First-principles data

When GeSc2SeTe3 in #44 is calculated with DFT (PBE), the volume is 27.9 Å³/atom.
We ran r2SCAN meta-GGA on ordered Zr0.5Ti0.5Si (010) in #11 (t_film = 3.7 Å) and found that its calculated band gap is 0.00 eV.
When Se substituting for N (site 1 of 3) in Zr4CN3 in P2/m (1 in 12) is calculated with r2SCAN meta-GGA, the density of states within about 0.4 eV of the Fermi level is 0.243 states/eV per atom.
We ran PBE+D3(BJ) on a sheet of MgSn5O6 in Pm (2 layers) and found that its hole mass (harmonic mean over directions) is 1.718 m_e.
When Sc2Ge2S5 in #164 is calculated with DFT (PBE), the calculated band gap is 0.95 eV.
We ran DFT (PBE) on KNbS2 (11-20) in #194 (t_film = 6.8 Å) (remark: doubtful: it includes the strain energy of another functional's geometry) and found that its surface energy is 0.98 J/m2.
We ran DFT (PBE) on the Mo_Ti defect (3-fold site) in alpha-Ti3AlC2 (doped with 16.7% molybdenum) (remark: doubtful: the average over energy may be far from the value at the Fermi level itself, and can even change the other way) and found that its density of states within about 0.4 eV of the Fermi level is 0.330 states/eV per atom.
When the (10-10) surface of wurtzite CdSe in P63mc (11.1 Å film) is calculated with HSEsol, the calculated smallest direct gap is 2.047 eV. In experiments on bulk CdSe (hexagonal, P63mc), the band gap is 1.74 eV.
We ran r2SCAN meta-GGA on Mg2SiGeP4 in #82 and found that its bulk modulus is 76 GPa.
We ran vdW-DF-cx on ordered Ti0.5Zr0.5O2 in #125 (remark: doubtful) and found that its hole mass (harmonic mean over directions) is 2.857 m_e.
When a (110) slab of NiAl (approximately 12 Å thick, with Si on the outermost Al sites) is calculated with DFT (PBE), the work function is 4.91 eV.
When a (010) slab of InAl2P3 (thickness ≈ 12 Å, indexed as {110} in the underlying cubic cell, Sb substituted for the outermost P) is calculated with PBE+D3(BJ), the ionization energy is 4.44 eV.
When parkerite-type Pd3Bi2Se2 is calculated with DFT (PBE), the lattice constant a is 11.96 Å, the lattice constant b is 8.583 Å, the lattice constant c is 8.544 Å, the density is 9.333 g/cm³, the mean distance to the nearest neighbour is 2.593 Å and the β of the conventional cell is 133.4 °. As measured, Pd3Bi2Se2 (C2/m) has a = 11.74, b = 8.434, c = 8.416 Å (monoclinic parkerite-type, single crystal, 296 K, single-crystal XRD, on the paper's own axes).
We ran r2SCAN meta-GGA on wurtzite CdS (10-10) (t_film = 18.1 Å) and found that its electron affinity is 4.54 eV. Experiment gives CdS (P63mc) an electron affinity of 4.5 eV (approximate value).
When NaAs (100) in #19 (t_film = 14.8 Å) is calculated with HSE03 (remark: doubtful: the step to a band edge, which was taken from another method's bands, may not hold here), the ionization energy is 3.83 eV.
We ran rSCAN on alpha-SnO in #129 and found that its density of states within about 0.4 eV of the Fermi level is 0.033 states/eV per atom.
When the B_C defect (site 5 of 7) in 21R-SiC (doped with 14.3% boron) is calculated with PBE+D3, the calculated gap between filled and empty levels is 0.000 eV.
When Ga4Al2P3Sb2As in Cm is calculated with DFT-LDA, the volume is 22.7 Å³/atom.
When a nanosheet of SnGeSb4Te8 is calculated with HSE06 hybrid DFT, the electron affinity is 4.05 eV.
When a nanosheet of ordered W0.5Mo0.5Te2 in #8 (3-layer slab) is calculated with DFT-LDA (remark: doubtful), the ionization energy is 4.95 eV.
We ran DFT (PBE) on ordered Ga0.8Al0.2P (100) in #44 (t_film = 3.9 Å) and found that its calculated smallest direct gap is 2.005 eV.
We ran DFT (PBEsol) on the Mn_Zn defect in ordered ZnS0.5Se0.5 in #115 (doped with 6.25% manganese) and found that its lattice constant a is 3.889 Å, its lattice constant c is 5.500 Å, its mean distance from the doped site to its 4 nearest neighbours is 2.419 Å and its change in volume per atom is 0.438 %.
We ran vdW-DF-C09 on the neutral V_Bi defect (site 1 of 2) in PbBi2TiO6 in #146 (30-atom supercell, elemental reference states) (remark: doubtful: it includes the strain energy of another functional's geometry) and found that its formation energy is 4.36 eV.
We ran DFT (PBEsol) on TiNbRu2 (110) in #225 (t_film = 6.6 Å) and found that its surface energy is 2.44 J/m2.
We ran DFT (PBEsol) on the Co_Ni defect (site 2 of 5) in MnFe3Ni12 in #123 (doped with 8.33% cobalt) and found that its lattice constant a is 3.481 Å, its lattice constant c is 14.05 Å, its mean distance from the doped site to its 12 nearest neighbours is 2.483 Å and its change in volume per atom is -0.295 %.
We ran AM05 on ordered Ga0.8Al0.2As (010) in #8 (t_film = 6.1 Å) (remark: doubtful: it includes the strain energy of another functional's geometry) and found that its surface energy is 0.70 J/m2.
We ran DFT (PBE) on Cd3SSeTe (010) in #44 (t_film = 6.6 Å) and found that its surface energy is 0.27 J/m2.
We ran RPBE on In2AlGaO6 in #146 (remark: doubtful: it includes the strain energy of another functional's geometry) and found that its energy of mixing from InAlO3 and InGaO3 in the R3c structure is 3.062 meV/atom.
We ran r2SCAN meta-GGA on the Mn_Zn defect in CdHgZnS3 in #156 ((0001) biaxial strain ε∥ = +2% (ordered-cell indexing), 1 of 4 sublattice sites) and found that its calculated widest gap near the Fermi level is 0.789 eV and its calculated gap between filled and empty levels is 0.789 eV.
When InGaAlAs3 (010) in #44 (t_film = 10.4 Å) is calculated with DFT (PBE), the ionization energy is 4.97 eV.
We ran SevenNet-0 (machine-learned potential) on LaNdB8C4 in #139 (remark: not the ground state; doubtful: it relaxed to a cell whose proportions differ from the given one's by over 8%) and found that its formation energy is -0.17 eV/atom.
We ran DFT (PBEsol) on a neutral Pd-on-Zn antisite in Ti2PdZn in P4/mmm (under +2% of biaxial strain in the (001) plane, 32-atom cell) and found that its mean outward shift of the defect site's first shell of neighbours is 0.010 Å and its largest shift of a host atom is 0.012 Å.